{"compound": "Mg2Cd3S5", "space_group": "I-4m2", "method": "r²SCAN", "elastic stiffness constant C33 [GPa]": 72.18, "elastic stiffness constant C44 [GPa]": 27.84, "Poisson's ratio (Voigt–Reuss–Hill average)": 0.362, "polycrystalline longitudinal elastic wave velocity v_l [km s⁻¹]": 4.784, "aggregate shear-wave velocity V_S [km s⁻¹]": 2.227, "elastic Debye temperature θ_D [K]": 258.0}
{"compound": "ordered Sr0.5Ca0.5Te", "space_group": "R-3m, no. 166", "method": "r²SCAN", "elastic stiffness constant C33 [GPa]": 62.12, "elastic stiffness constant C44 [GPa]": 30.39, "Poisson's ratio (Voigt–Reuss–Hill average)": 0.234, "polycrystalline longitudinal elastic wave velocity v_l [km s⁻¹]": 3.921, "aggregate shear-wave velocity V_S [km s⁻¹]": 2.309, "elastic Debye temperature θ_D [K]": 232.6}
{"compound": "Sc4NiCu3", "space_group": "P4/mmm", "method": "GGA-PBEsol", "elastic stiffness constant C33 [GPa]": 140.4, "elastic stiffness constant C44 [GPa]": 49.12, "Poisson's ratio (Voigt–Reuss–Hill average)": 0.325, "polycrystalline longitudinal elastic wave velocity v_l [km s⁻¹]": 5.352, "aggregate shear-wave velocity V_S [km s⁻¹]": 2.727, "elastic Debye temperature θ_D [K]": 359.5}
{"compound": "TiRe3S5Te3", "space_group": "P3m1", "method": "rVV10", "elastic stiffness constant C33 [GPa]": 57.34, "elastic stiffness constant C44 [GPa]": 12.05, "Poisson's ratio (Voigt–Reuss–Hill average)": 0.357}
{"compound": "Cu2SnBr6", "space_group": "R-3", "method": "DFT-LDA", "elastic stiffness constant C33 [GPa]": 27.87, "elastic stiffness constant C44 [GPa]": 5.76, "Poisson's ratio (Voigt–Reuss–Hill average)": 0.303}
{"compound": "ZrIrGa5", "space_group": "P4/mmm, no. 123", "method": "GGA-PBEsol", "elastic stiffness constant C33 [GPa]": 196.4, "elastic stiffness constant C44 [GPa]": 51.41, "Poisson's ratio (Voigt–Reuss–Hill average)": 0.322, "polycrystalline longitudinal elastic wave velocity v_l [km s⁻¹]": 4.624, "aggregate shear-wave velocity V_S [km s⁻¹]": 2.370, "elastic Debye temperature θ_D [K]": 308.7}
{"compound": "LiCaRuGa3", "space_group": "R3m, no. 160", "method": "GGA-PBEsol", "elastic stiffness constant C33 [GPa]": 188.4, "elastic stiffness constant C44 [GPa]": 43.09, "Poisson's ratio (Voigt–Reuss–Hill average)": 0.297, "polycrystalline longitudinal elastic wave velocity v_l [km s⁻¹]": 4.920, "aggregate shear-wave velocity V_S [km s⁻¹]": 2.646, "elastic Debye temperature θ_D [K]": 340.6}
{"compound": "BaMgGa3", "space_group": "I-4m2, no. 119", "method": "HSE", "elastic stiffness constant C33 [GPa]": 81.23, "elastic stiffness constant C44 [GPa]": 46.14, "Poisson's ratio (Voigt–Reuss–Hill average)": 0.189, "polycrystalline longitudinal elastic wave velocity v_l [km s⁻¹]": 4.230, "aggregate shear-wave velocity V_S [km s⁻¹]": 2.621, "elastic Debye temperature θ_D [K]": 298.7}
{"compound": "MgZr2Ga", "space_group": "P4/mmm, no. 123", "method": "HSE", "elastic stiffness constant C33 [GPa]": 120.8, "elastic stiffness constant C44 [GPa]": 82.33, "Poisson's ratio (Voigt–Reuss–Hill average)": 0.293, "polycrystalline longitudinal elastic wave velocity v_l [km s⁻¹]": 5.085, "aggregate shear-wave velocity V_S [km s⁻¹]": 2.751, "elastic Debye temperature θ_D [K]": 337.0}
{"compound": "Ti2GeAsTe2", "space_group": "P-4m2", "method": "rVV10", "elastic stiffness constant C33 [GPa]": 43.40, "elastic stiffness constant C44 [GPa]": 17.39, "Poisson's ratio (Voigt–Reuss–Hill average)": 0.244}
{"compound": "Ta2W3Ni", "space_group": "R-3m, no. 166", "method": "GGA-PBEsol", "elastic stiffness constant C33 [GPa]": 424.9, "elastic stiffness constant C44 [GPa]": 56.64, "intraband plasma frequency ω_p (isotropic average) [eV]": 3.708, "ω_p (basal plane) [eV]": 3.895, "c-axis Drude plasma frequency [eV]": 3.303, "ρ_0λ averaged over transport directions [10⁻¹⁶ Ω m²]": 10.24}
{"compound": "ordered Zr3ZnAl0.5In1.5", "space_group": "I4mm, no. 107", "method": "GGA-PBEsol", "elastic stiffness constant C33 [GPa]": 158.8, "elastic stiffness constant C44 [GPa]": 82.25, "Poisson's ratio (Voigt–Reuss–Hill average)": 0.290, "polycrystalline longitudinal elastic wave velocity v_l [km s⁻¹]": 4.896, "aggregate shear-wave velocity V_S [km s⁻¹]": 2.662, "elastic Debye temperature θ_D [K]": 327.5}
{"compound": "MoSiC2", "space_group": "P3m1", "method": "GGA-PBEsol", "elastic stiffness constant C33 [GPa]": 477.3, "elastic stiffness constant C44 [GPa]": 61.53, "Poisson's ratio (Voigt–Reuss–Hill average)": 0.336, "polycrystalline longitudinal elastic wave velocity v_l [km s⁻¹]": 7.962, "aggregate shear-wave velocity V_S [km s⁻¹]": 3.959, "elastic Debye temperature θ_D [K]": 588.5}
{"compound": "W2P3", "space_group": "P-6m2, no. 187", "method": "HSE12s", "elastic stiffness constant C33 [GPa]": 517.8, "elastic stiffness constant C44 [GPa]": 115.0, "Poisson's ratio (Voigt–Reuss–Hill average)": 0.271, "polycrystalline longitudinal elastic wave velocity v_l [km s⁻¹]": 6.025, "aggregate shear-wave velocity V_S [km s⁻¹]": 3.378, "elastic Debye temperature θ_D [K]": 450.5}
{"compound": "BaMg2AgAl", "space_group": "I4mm, no. 107", "method": "GGA-PBEsol", "elastic stiffness constant C33 [GPa]": 41.55, "elastic stiffness constant C44 [GPa]": 15.01, "intraband plasma frequency ω_p (isotropic average) [eV]": 3.891, "ω_p (basal plane) [eV]": 3.554, "c-axis Drude plasma frequency [eV]": 4.490, "ρ_0λ averaged over transport directions [10⁻¹⁶ Ω m²]": 16.88}
{"compound": "SrSnWO6", "space_group": "P312, no. 149", "method": "PBE0-1/3", "elastic stiffness constant C33 [GPa]": 99.23, "elastic stiffness constant C44 [GPa]": 35.61, "Poisson's ratio (Voigt–Reuss–Hill average)": 0.305, "polycrystalline longitudinal elastic wave velocity v_l [km s⁻¹]": 5.045, "aggregate shear-wave velocity V_S [km s⁻¹]": 2.671, "elastic Debye temperature θ_D [K]": 365.5}
{"compound": "YOs2Si2", "space_group": "I4/mmm", "method": "GGA-PBEsol", "elastic stiffness constant C33 [GPa]": 274.8, "elastic stiffness constant C44 [GPa]": 88.78, "Poisson's ratio (Voigt–Reuss–Hill average)": 0.291, "polycrystalline longitudinal elastic wave velocity v_l [km s⁻¹]": 5.345, "aggregate shear-wave velocity V_S [km s⁻¹]": 2.902, "elastic Debye temperature θ_D [K]": 379.1}
{"compound": "WRu5Al4", "space_group": "P4/mmm, no. 123", "method": "GGA-PBEsol", "elastic stiffness constant C33 [GPa]": 353.5, "elastic stiffness constant C44 [GPa]": 135.6, "Poisson's ratio (Voigt–Reuss–Hill average)": 0.294, "polycrystalline longitudinal elastic wave velocity v_l [km s⁻¹]": 6.250, "aggregate shear-wave velocity V_S [km s⁻¹]": 3.374, "elastic Debye temperature θ_D [K]": 471.2}
{"compound": "MgWCl6", "space_group": "R-3, no. 148", "method": "r²SCAN", "elastic stiffness constant C33 [GPa]": 72.00, "elastic stiffness constant C44 [GPa]": 26.34, "Poisson's ratio (Voigt–Reuss–Hill average)": 0.215, "polycrystalline longitudinal elastic wave velocity v_l [km s⁻¹]": 3.981, "aggregate shear-wave velocity V_S [km s⁻¹]": 2.398, "elastic Debye temperature θ_D [K]": 279.2}
{"compound": "Pb2MnI6", "space_group": "P-31m, no. 162", "method": "DFT-LDA", "elastic stiffness constant C33 [GPa]": 26.53, "elastic stiffness constant C44 [GPa]": 7.37, "Poisson's ratio (Voigt–Reuss–Hill average)": 0.313}
{"compound": "LaPd2GeSi", "space_group": "I4mm, no. 107", "method": "GGA-PBEsol", "elastic stiffness constant C33 [GPa]": 189.1, "elastic stiffness constant C44 [GPa]": 63.96, "Poisson's ratio (Voigt–Reuss–Hill average)": 0.320, "polycrystalline longitudinal elastic wave velocity v_l [km s⁻¹]": 4.870, "aggregate shear-wave velocity V_S [km s⁻¹]": 2.507, "elastic Debye temperature θ_D [K]": 316.8}
{"compound": "magnesite (MgCO3)", "space_group": "R-3c", "system": "at 15 GPa", "measured": "MgCO3 (R-3c) at ambient pressure: C44 58.4 GPa (Brillouin scattering), Poisson's ratio 0.25, Debye temperature 746.8 K (single crystal, 298 K, from elastic constants, Hill average from single-crystal elastic constants, ultrasonic pulse); MgCO3 (calcite type, R-3c) at ambient pressure: transverse speed of sound 4.751 km/s (298 K, Hill average of single-crystal stiffnesses, ultrasonic pulse); MgCO3 (magnesite, R-3c) at ambient pressure: C33 156 GPa (298 K), longitudinal speed of sound 8.2 km/s", "method": "r²SCAN", "elastic stiffness constant C33 [GPa]": 234.4, "elastic stiffness constant C44 [GPa]": 88.13, "Poisson's ratio (Voigt–Reuss–Hill average)": 0.283, "polycrystalline longitudinal elastic wave velocity v_l [km s⁻¹]": 9.682, "aggregate shear-wave velocity V_S [km s⁻¹]": 5.324, "elastic Debye temperature θ_D [K]": 871.2}
{"compound": "Lu2WO6", "space_group": "I-42m, no. 121", "method": "GGA-PBEsol", "elastic stiffness constant C33 [GPa]": 233.3, "elastic stiffness constant C44 [GPa]": 41.09, "Poisson's ratio (Voigt–Reuss–Hill average)": 0.351, "polycrystalline longitudinal elastic wave velocity v_l [km s⁻¹]": 4.871, "aggregate shear-wave velocity V_S [km s⁻¹]": 2.335, "elastic Debye temperature θ_D [K]": 329.0}
{"compound": "LuZrZnCd", "space_group": "I4/mmm, no. 139", "method": "GGA-PBEsol", "elastic stiffness constant C33 [GPa]": 96.78, "elastic stiffness constant C44 [GPa]": 59.39, "Poisson's ratio (Voigt–Reuss–Hill average)": 0.365, "polycrystalline longitudinal elastic wave velocity v_l [km s⁻¹]": 3.728, "aggregate shear-wave velocity V_S [km s⁻¹]": 1.721, "elastic Debye temperature θ_D [K]": 210.6}
{"compound": "NbVO5", "space_group": "P4/nmm, no. 129", "method": "GGA-PBEsol", "elastic stiffness constant C33 [GPa]": 106.7, "elastic stiffness constant C44 [GPa]": 35.46, "Poisson's ratio (Voigt–Reuss–Hill average)": 0.286, "polycrystalline longitudinal elastic wave velocity v_l [km s⁻¹]": 6.247, "aggregate shear-wave velocity V_S [km s⁻¹]": 3.421, "elastic Debye temperature θ_D [K]": 479.3}
{"compound": "ZrCrN", "space_group": "P4/nmm, no. 129", "method": "GGA-PBEsol", "elastic stiffness constant C33 [GPa]": 449.1, "elastic stiffness constant C44 [GPa]": 62.13, "Poisson's ratio (Voigt–Reuss–Hill average)": 0.305, "polycrystalline longitudinal elastic wave velocity v_l [km s⁻¹]": 7.503, "aggregate shear-wave velocity V_S [km s⁻¹]": 3.977, "elastic Debye temperature θ_D [K]": 579.7}
{"compound": "HfTiSb", "space_group": "P4/nmm, no. 129", "method": "GGA-PBEsol", "elastic stiffness constant C33 [GPa]": 219.5, "elastic stiffness constant C44 [GPa]": 18.31, "intraband plasma frequency ω_p (isotropic average) [eV]": 3.513, "ω_p (basal plane) [eV]": 3.973, "c-axis Drude plasma frequency [eV]": 2.338, "ρ_0λ averaged over transport directions [10⁻¹⁶ Ω m²]": 16.83}
{"compound": "Pt3B", "space_group": "P6_322, no. 182", "method": "GGA-PBEsol", "elastic stiffness constant C33 [GPa]": 272.7, "elastic stiffness constant C44 [GPa]": 58.57, "Poisson's ratio (Voigt–Reuss–Hill average)": 0.434, "polycrystalline longitudinal elastic wave velocity v_l [km s⁻¹]": 4.091, "aggregate shear-wave velocity V_S [km s⁻¹]": 1.397, "elastic Debye temperature θ_D [K]": 199.0}
{"compound": "BaAu2InSn", "space_group": "I-4m2, no. 119", "method": "GGA-PBEsol", "elastic stiffness constant C33 [GPa]": 86.90, "elastic stiffness constant C44 [GPa]": 30.48, "intraband plasma frequency ω_p (isotropic average) [eV]": 4.954, "ω_p (basal plane) [eV]": 5.478, "c-axis Drude plasma frequency [eV]": 3.688, "ρ_0λ averaged over transport directions [10⁻¹⁶ Ω m²]": 14.93}
{"compound": "ZrWSe2Te2", "space_group": "P3m1, no. 156", "method": "optB88-vdW", "elastic stiffness constant C33 [GPa]": 37.69, "elastic stiffness constant C44 [GPa]": 13.01, "Poisson's ratio (Voigt–Reuss–Hill average)": 0.237}
{"compound": "LaY4", "space_group": "I4/m, no. 87", "method": "GGA-PBEsol", "elastic stiffness constant C33 [GPa]": 57.29, "elastic stiffness constant C44 [GPa]": 33.70, "intraband plasma frequency ω_p (isotropic average) [eV]": 3.267, "ω_p (basal plane) [eV]": 2.938, "c-axis Drude plasma frequency [eV]": 3.841, "ρ_0λ averaged over transport directions [10⁻¹⁶ Ω m²]": 14.35}
{"compound": "Ir2Ag3", "space_group": "R-3m, no. 166", "method": "HSE12s", "elastic stiffness constant C33 [GPa]": 265.1, "elastic stiffness constant C44 [GPa]": 36.88, "Poisson's ratio (Voigt–Reuss–Hill average)": 0.342, "polycrystalline longitudinal elastic wave velocity v_l [km s⁻¹]": 4.237, "aggregate shear-wave velocity V_S [km s⁻¹]": 2.077, "elastic Debye temperature θ_D [K]": 277.5}